First-principles data

RuAl₂ (P-3m1) | PBEsol (remark: doubtful: differences from other cells or methods may come from unequal k-meshes, smearings or other settings; without LO-TO splitting) | ω_max(Γ) 350 cm⁻¹
nitratine (NaNO3) (R-3c), at 4 GPa | PBEsol | lattice constant a 5.024 angstrom | length of lattice vector c 15.26 angstrom | crystallographic density Dx 2.538 g/cm³ | average nearest-neighbor distance 1.466 angstrom | minimum first-shell distance around O 1.257 angstrom | maximum first-shell bond length around oxygen 1.257 angstrom [measured: NaNO3 (R-3c) at ambient pressure: a = 5.066, c = 16.577 Å (100 K, synchrotron X-ray diffraction), density 2.257 g/cm³ (trigonal)]
LaCo₈Si₅ (I4/mcm) | PBE | magnetic moment per atom 0.17 μB per atom
CsO₃Cl (R3m) | PBE+D3(BJ) | volume per atom 20.6 Å^3/atom [measured: volume 19.67 Å³/atom (298 K, diffraction)]